r2SCAN, averaged at 300 K run on tetragonal LiMnN (space group P4/nmm, tetragonal) finished: average hole effective mass = 0.94 mₑ
Boltzmann equation in PET-MAD (on a structure that the potential relaxed and DFT didn't) run on orthorhombic Li2PtO2 (space group Immm, orthorhombic), temperature: 300, grain: 20 finished: κ-weighted median phonon MFP (MLIP, BTE, 300 K) = 22.7 nm, average lattice thermal conductivity at 300 K for a grain size of 20 nm (BTE, machine-learning potential) = 5.5 W m⁻¹ K⁻¹
r²SCAN run on cubic RuGe (space group Pm-3m, cubic) finished: magnetization M = 0.00 μB/atom
r²SCAN run on V3CP (space group Cmcm) finished: negative of the ratio of the real to the imaginary part of the permittivity at 532 nm = 0.20, R at 532 nm = 56 %, T_vis (daylight, 10 nm thick film) = 22 %, reflectivity difference ΔR between polarisations at λ = 532 nm = 2 points, second-highest principal plasma energy divided by the highest = 0.79
r²SCAN run on orthorhombic Cs2NiP2 (space group Cmcm, orthorhombic) finished: formation energy per atom = -0.59 eV/atom
PBEsol with the coupling to phonons run on cubic TiMo (space group Pm-3m, cubic) finished: Sommerfeld coefficient = 23.50 mJ/(mol K²)
GGA-PBEsol run on rhombohedral Mg2Ag2In (space group R3m, rhombohedral) finished: atomic volume = 18.9 A^3/atom
r²SCAN run on rhombohedral Ga3SbO7 (space group R-3c, rhombohedral) finished: magnetization M = 0.00 μB/atom
PBEsol, Reuss's bound at 300 K run on SrOs4Sb12 (space group Im-3) finished: PBEsol Reuss bulk modulus KR at 300 K = 104.2 GPa
HSE06+D3 run on cubic perovskite KCaH3 finished: formation energy per atom = -0.49 eV/atom
r²SCAN run on FeNiBe3 (space group Cmcm) finished: maximum on-site magnetic moment = 2.02 μ_B, net magnetization = 0.00 T, Fermi-level spin polarization magnitude = 0.0 %, min(E_non-FM) − EFM = -72 meV per magnetic atom
r²SCAN run on beta-indium(III) selenide (space group R-3m, rhombohedral) finished: atomic volume = 26.5 A^3/atom [experiment: volume 27.85 Å³/atom (diffraction)]
r2SCAN+rVV10 run on tetragonal BaSbI (space group P4/nmm, tetragonal) finished: formation energy per atom = -1.52 eV/atom
r²SCAN run on hexagonal LaAg3Al2 (space group P6/mmm, hexagonal) finished: magnetization M = 0.00 μB/atom
r²SCAN run on tetragonal KMg4InAs4 (space group I-4m2, tetragonal) finished: atomic volume = 26.2 A^3/atom
r2SCAN+U run on orthorhombic scandium chromite (space group Pnma, orthorhombic) finished: formation energy per atom = -3.14 eV/atom
r2SCAN, for the best-conducting or the mean polarisation run on hexagonal TaSeS (space group P63mc, hexagonal), wavelength: 633, thickness: 200 (remark: above a zero of ε1 at 1.69 eV that is too damped to count) finished: energy ħω_pl of the lowest plasma resonance (highest-conductivity or mean polarisation) = 21.43 eV
r²SCAN run on hexagonal Ni3In2Ge (space group P-6m2, hexagonal) finished: formation energy per atom = -0.24 eV/atom
r²SCAN run on tetragonal Mg3Hg4Sn (space group P4/mmm, tetragonal) finished: density ρ = 9.43 g/cm3, E_coh = 1.40 eV/atom, DOS(EF) = 0.342 per eV per atom
r²SCAN run on hexagonal CaCuSiH (space group P-6m2, hexagonal) finished: magnetization M = 0.00 μB/atom
r2SCAN+rVV10 run on KCuZnHfSe4 (space group Ama2) finished: density ρ = 5.09 g/cm3, energy above the lowest-energy combination of other phases = 134 meV atom⁻¹, E_coh = 4.07 eV/atom
PBEsol, Reuss's bound at 300 K run on HgTl3Bi (space group I4mm) finished: PBEsol Reuss bulk modulus KR at 300 K = 31.5 GPa
r²SCAN run on orthorhombic LaAu3TlIn3 (space group Pmm2, orthorhombic) finished: magnetization M = 0.00 μB/atom
PBEsol, harmonic run on BaLa2PtO5 (space group P4/mbm), element: Ba finished: one-dimensional root mean square displacement of barium atoms at 298 K (PBEsol) = 0.105 angstrom
Boltzmann equation in PET-MAD, on a structure that the potential relaxed and DFT didn't run on NaSrLaBr6 (space group P3), temperature: 300 finished: isotropic average of the lattice thermal conductivity κl at 300 K from MLP-based BTE calculations = 0.89 W m⁻¹ K⁻¹, lattice contribution to the thermal conductivity at 300 K, maximum over all directions (Boltzmann transport, machine-learnt potential) = 1.16 W m⁻¹ K⁻¹, lattice contribution to the thermal conductivity at 300 K, minimized over direction (Boltzmann equation, ML interatomic potential) = 0.75 W m⁻¹ K⁻¹, max-to-min anisotropy ratio of the phonon thermal conductivity at 300 K from BTE calculations with a machine-learned force field = 1.54, mean phonon thermal conductivity κph at 300 K for isotopically pure material (Boltzmann transport, machine-learned force field) = 0.89 W m⁻¹ K⁻¹, mode-averaged relative phonon linewidth ⟨Γ/ω⟩ (MLFF + BTE, 300 K) = 4.8 %
r2SCAN+rVV10 run on Hg3I2Br (space group I4/mmm) finished: magnetization M = 0.00 μB/atom
r²SCAN run on rhombohedral KAuCd4As2 (space group R-3m, rhombohedral) finished: atomic volume = 26.2 A^3/atom
HSE run on Rb2NaP (space group Cmcm) finished: computed Eg^dir = 0.83 eV, density ρ = 2.58 g/cm3, energy above the lowest-energy combination of other phases = 42 meV atom⁻¹
r2SCAN+rVV10 run on monoclinic CuVMoO6 (space group Cm, monoclinic) finished: magnetization M = 0.00 μB/atom
r²SCAN run on antiperovskite Ca3GeN (remark: the magnetic order is undecided) finished: maximum on-site magnetic moment = 0.30 μ_B, net magnetization = 0.06 T, Fermi-level spin polarization magnitude = 44 %, min(E_non-FM) − EFM = 2 meV per magnetic atom
the Bethe-Salpeter equation (on r2SCAN's bands) run on trigonal Zn(BrO3)2 (space group P3, trigonal), gap: G0W0 finished: lowest singlet exciton binding energy from the Bethe–Salpeter equation = 1.099 eV, E(first bright exciton) − E(S1) = 153 meV, total oscillator strength f_tot of the first bright exciton = 1.26 per nm³, oscillator strength of the first bright exciton along its strongest polarization direction = 1.9 per nm³, ΔEST = 601.8 meV
r2SCAN+rVV10 run on trigonal Li3InO3 (space group P-31m, trigonal) finished: density ρ = 4.39 g/cm3, energy above the lowest-energy combination of other phases = 72 meV atom⁻¹, E_coh = 4.22 eV/atom [experiment: Li3InO3 (P-3c1): density 4.4 g/cm³ (single crystal, X-ray density, X-ray diffraction)]